Computed values

Compound; Space group; Case; Functional; Remark; Result; observed
cubic MgZrMn4; No. 216; -; MACE-MPA-0 (machine-learned potential); -; "isotropic shear modulus μ (Hill approximation) 56.86 GPa; Young's modulus E in the Hill approximation 150.3 GPa; elastic constant C11 213.0 GPa; elastic constant C12 104.6 GPa; elastic constant C44 58.69 GPa; Voigt-Reuss-Hill Poisson ratio ν_VRH 0.322"; -
CsRbLiGaH6; P3m1; -; DFT (r2SCAN); -; average volume per atom 15.4 Å3/atom; -
orthorhombic YPd3Au2; No. 65; -; hybrid DFT (HSE06); -; average volume per atom 18.8 Å3/atom; -
orthorhombic Ag2In; No. 63; -; hybrid DFT (HSE06); -; density of states within about 0.2 eV of the Fermi energy 0.243 states/eV per atom; -
hexagonal SrCuP; No. 194; cell parameters taken from BaCuP; DFT (r2SCAN); -; "mean distance to the closest neighbouring atom 2.726 Å; mean bond length between the Sr site and its 12 nearest neighbours 3.339 Å"; -
HfTi2Ga3; P-3m1; -; DFT-PBEsol; -; "elastic constant C33 260.9 GPa; elastic constant C44 21.08 GPa; Voigt-Reuss-Hill Poisson ratio ν_VRH 0.394; longitudinal wave speed c_L in a polycrystal 4.312 km/s; v_t (polycrystal) 1.804 km/s; Debye temperature from elastic constants 239.3 K"; -
GaBP2; P3m1; -; hybrid DFT (HSE06); without LO-TO splitting; highest-frequency Γ mode without LO–TO splitting 759 cm^-1; -
tetragonal RhAu2Zn3; No. 123; -; r2SCAN+rVV10; -; density of states within about 0.2 eV of the Fermi energy 0.241 states/eV per atom; -
rock-salt strontium oxide; -; -; hybrid DFT (HSE06); -; calculated band gap 4.77 eV; band gap 5.77 eV
TiIrGe; F-43m; -; DFT (r2SCAN); -; "ω_max(Γ) of the simulation cell 257.2 cm^-1; Voigt-Reuss-Hill Poisson ratio ν_VRH 0.385; longitudinal wave speed c_L in a polycrystal 4.859 km/s; v_t (polycrystal) 2.104 km/s; Debye temperature from elastic constants 273.3 K"; TiIrGe (Pnma): Debye temperature 399 K (polycrystal, calorimetric, T^3 term of low-temperature specific heat)
tetragonal TiVC; No. 109; -; r2SCAN-L; -; heat of formation -0.59 eV per atom; -
tetragonal Lu2Ga; No. 139; -; MACE-MPA-0 (machine-learned potential); -; lowest zone-center optical phonon frequency (negative if imaginary) 68.04 cm^-1; -
BaMgGa3; I-4m2; -; hybrid DFT (HSE06); -; average volume per atom 23.9 Å3/atom; -
tetragonal Ti5Ru; No. 123; -; LDA+SOC; -; density of states within about 0.2 eV of the Fermi energy 1.415 states/eV per atom; -
cubic TiPtZnIn; No. 216; -; MACE-MPA-0 (machine-learned potential); -; average volume per atom 16.7 Å3/atom; -
monoclinic InGa3SbAs3; No. 6; -; DFT (r2SCAN); -; "ω_max(Γ) of the simulation cell 255.8 cm^-1; E_mix (ref. InGa3Sb4 and InGa3As4, both Pm) 4.829 meV/atom"; -
face-centered cubic palladium; -; -; MEAM (force field); -; average volume per atom 14.7 Å3/atom; volume 14.71 Å³/atom (diffraction)
orthorhombic MgCdCu4O6; No. 25; -; DFT-PBEsol; -; "unit-cell edge length a 3.986 Å; lattice parameter b 9.703 Å; crystal density 6.270 g/cm3"; -
triclinic Mg6SO3Se2; No. 1; -; DFT-PBEsol; -; static k value 8.9; -
SrCaAuSb; F-43m; -; DFT-PBEsol; -; average volume per atom 27.3 Å3/atom; -
γ-germanium nitride; -; under uniaxial strain of -1.5% in the [111] direction; DFT-PBEsol; -; "total energy per atom referenced to zero strain 3.615 meV/atom; uniaxial stress σ (positive in tension) -7.780 GPa"; -
tetragonal sodium yttrium sulfide; No. 141; -; hybrid DFT (HSE06); -; calculated smallest valence-to-conduction band gap at the same k-point 3.071 eV; -
Ge2Sn5C; Pmm2; -; DFT (r2SCAN); -; average volume per atom 26.7 Å3/atom; -
rhombohedral Mo4S7Te; No. 160; -; PET-OMat-S (machine-learned potential); -; bulk elastic modulus 64 GPa; -
Ti2WNi; P4/mmm; -; DFT-PBEsol; without LO-TO splitting; highest-frequency Γ mode without LO–TO splitting 306 cm^-1; -
rhombohedral zinc hexafluorostannate; No. 148; biaxial ε_∥ = -1.5%, (0001) plane; hybrid DFT (HSE06); -; calculated band gap 6.38 eV; -
trigonal RbLaSnBr6; No. 149; -; hybrid DFT (HSE06); -; calculated band gap 4.30 eV; -
tetragonal CuNb2Sb3; No. 115; under uniaxial strain of -0.75% in the [001] direction; MN12-SX; -; calculated band gap 0.00 eV; -
SrCaZrPbO6; R3; +1.6% uniaxial strain along [1-100], other dimensions held; DFT (r2SCAN); -; "total energy per atom referenced to zero strain 2.787 meV/atom; uniaxial stress σ (positive in tension) 3.905 GPa"; -
hexagonal TaZrVN3; No. 174; -; PBEsol+DMFT; -; "max. long-lived d moment (PM state) 0.209 μB; largest instantaneous d-electron local moment 1.716 μB; quasiparticle mass enhancement 1.181"; -
SnSe2; P63/mmc; -; PBEsol+D3(BJ); -; "reflectance at 589 nm 50.59 %; refractive index at 589 nm 2.325; refractive index at 193 nm 1.049; 193 nm extinction coefficient 2.442"; SnSe2 (P-3m1): refractive index 3.26 (at 589 nm, middle principal value)
trigonal HfTi2SiC4; No. 156; -; DFT-PBEsol; doubtful; "direction-averaged optical dielectric constant 17.99; isotropically averaged refractive index n(λ → ∞) 4.242"; -